Computed values

Crystal & Symmetry & System & Method & Remark & Result & expt. \\
\hline
CdSbS2Cl & C2/m & - & r2SCAN & - & average volume per atom 24.3 A^3/atom & CdSbS2Cl (Pnma): volume 23.80 Å³/atom (293 K, diffraction) \\
scandium indium selenide (ScInSe$_{3}$) & P2/m, No. 10 & - & r2SCAN & - & electron effective mass 0.29 m0 & - \\
cadmium titanium bromide (CdTiBr$_{6}$) & R$\bar{3}$, No. 148 & - & r2SCAN & - & hole effective mass (harmonic mean over directions) 0.979 m0; median optical transition energy 3.942 eV & - \\
vanadium cobalt nickel silicide (VCoNiSi$_{3}$) & R3m, No. 160 & +2.25% uniaxial strain along [1-100] & PBEsol & - & RI at 193 nm 1.661; optical constant k at λ = 193 nm 2.680 & - \\
KAuCl4 & P21/c & +0.8% uniaxial strain along [010] & HSE06@PBE & - & calculated band gap 2.77 eV & - \\
Zr5Zn2C3 & R-3m & - & HSE06 & - & average volume per atom 16.4 A^3/atom & - \\
BiSF & Pnma, No. 62 & - & r2SCAN+D3(BJ) & - & calculated E$_{g}$ (direct) 2.397 eV & - \\
Ba$_{2}$Pd$_{3}$SiZn$_{4}$ & C222, No. 21 & - & HSE12s & - & calculated band gap 0.00 eV & - \\
C$_{17}$H$_{15}$NO$_{4}$ & P1, No. 1 & - & BEEF-vdW & doubtful: the cell isn't fully relaxed & average volume per atom 10.4 A^3/atom & volume 10.02 Å³/atom (293 K, diffraction) \\
wolframite-type scandium tantalate & - & +2.4% uniaxial strain along [010], other dimensions held & M06-HF & - & calculated E$_{g}$ (direct) 12.75 eV & - \\
yttrium zinc silicide (Y$_{2}$ZnSi) & P4/mmm, No. 123 & - & HSE06 & - & mean carrier speed at the Fermi energy 4.761 10⁵ m/s & - \\
barium hafnium selenide (Ba$_{3}$Hf$_{2}$Se$_{7}$) & I4/mmm, No. 139 & - & PET-OMat-S (machine-learned potential) & without LO-TO splitting & top zone-centre optical mode 214 cm⁻¹ & - \\